{"compound": "chalcopyrite NaPN2", "method": "full matrix elements in PBEsol, on HSE06's bands", "hole mobility from full matrix elements [cm²/(V s)]": 5}
{"compound": "lanthanum ruthenium telluride La5RuTe4", "space_group": "I4/m", "method": "HSE06", "density [g/cm³]": 6.54}
{"compound": "CaPbTi2O6", "space_group": "Amm2", "method": "G0W0@r2SCAN (with r2SCAN's spin-orbit coupling added)", "theoretical least direct gap by G0W0 with spin-orbit coupling [eV]": 4.29, "theoretical excess of the least direct gap over the band gap by G0W0 with spin-orbit coupling [eV]": 0.01}
{"compound": "MgPt5Be4 intermetallic", "space_group": "P4/mmm", "method": "r2SCAN", "root-mean-square Fermi velocity [10⁵ m/s]": 12.06, "plasma frequency along a [eV]": 6.42, "plasma frequency along b [eV]": 6.42, "plasma frequency along c [eV]": 6.23}
{"compound": "Zr2AsTe2", "space_group": "R-3m", "system": "spin-orbit: if heavy", "method": "the Boltzmann equation for a metal (r2SCAN, scaled by Ziman's formula, with PBEsol's spin-orbit correction)", "phonon-limited resistivity at 77 K by Ziman's formula in r2SCAN, with any correction for spin-orbit coupling [μΩ cm]": 9.30}
{"compound": "K4Ti2(O2)2F8·H2O", "space_group": "C2/c", "lab value": "volume 14.40 Å³/atom (diffraction)", "method": "r2SCAN+rVV10", "volume [Å³/atom]": 14.1}
{"compound": "A15 AuTa3", "system": "(110)-oriented surface", "method": "r2SCAN", "work function [eV]": 4.44}
{"compound": "cryolite-type CrNa3F6", "method": "r2SCAN", "formation energy [eV/atom]": -3.10}
{"compound": "indium gallium telluride InGaTe", "space_group": "P3m1", "method": "r2SCAN", "shear modulus [GPa]": 19, "Young's modulus [GPa]": 48}
{"compound": "magnesium zinc sulfide Mg3ZnS4", "space_group": "Pmn21", "system": "temperature: 300", "method": "Boltzmann equation in r2SCAN", "mean lattice thermal conductivity in r2SCAN at 300 K [W/(m K)]": 13.9, "lattice thermal conductivity in its worst direction at 300 K by the Boltzmann equation in r2SCAN [W/(m K)]": 12.83, "ratio of the best direction's lattice thermal conductivity to the worst's at 300 K by the Boltzmann equation in r2SCAN": 1.13, "mean width of the phonons, as a share of their frequency, at 300 K by the Boltzmann equation in r2SCAN [%]": 0.80, "share of the lattice thermal conductivity that is tunnelling between modes at 300 K by the Boltzmann equation in r2SCAN [%]": 1.40}
{"compound": "calcium titanium oxide Ca2TiO4", "space_group": "P4122", "method": "HSE06", "theoretical least direct gap [eV]": 4.93}
{"compound": "CuPt-ordered GaInP2", "space_group": "R3m", "method": "HSEsol", "magnetic moment [μB/atom]": 0.00}
{"compound": "thorium tantalum oxide ThTa2O7", "space_group": "Imma", "method": "r2SCAN+rVV10", "magnetic moment [μB/atom]": 0.00}
{"compound": "matlockite (PbClF)", "space_group": "P4/nmm", "method": "r2SCAN, harmonic", "lowest optical phonon at Γ (negative if imaginary) by r2SCAN [cm⁻¹]": 43, "highest phonon at Γ without the LO shift by r2SCAN [cm⁻¹]": 293, "lowest phonon among the waves that double the cell (negative if imaginary) by r2SCAN [cm⁻¹]": 23, "most imaginary phonon (negative, or 0 if there is none) by r2SCAN [cm⁻¹]": 0, "top of the phonon spectrum by r2SCAN [cm⁻¹]": 353, "mean phonon frequency by r2SCAN [cm⁻¹]": 138}
{"compound": "3R-MoS2", "space_group": "R3m", "lab value": "density 5.0098 g/cm³ (3R, single crystal); MoS2 (P63/mmc): cohesive energy 5.13 eV per atom (heats of formation)", "method": "r2SCAN+rVV10", "density [g/cm³]": 4.91, "energy above competing phases [meV/atom]": -258, "cohesive energy [eV/atom]": 5.04}
{"compound": "Heusler SnCuRh2", "space_group": "Fm-3m", "method": "r2SCAN", "formation energy [eV/atom]": -0.37}